CsCu4Se3 (P4/mmm): theory against experiment

Lattice constant c. Calculations give 10.12 Å with DFT (PBEsol), 10.07 Å with DFT (LDA) and 10.18 Å with DFT (r2SCAN). Experiment gives 10.07 Å.

Lattice constant a. Calculations give 4.073 Å with DFT (r2SCAN), 3.933 Å with DFT (LDA) and 3.992 Å with DFT (PBEsol). In the lab it is 4.09 Å.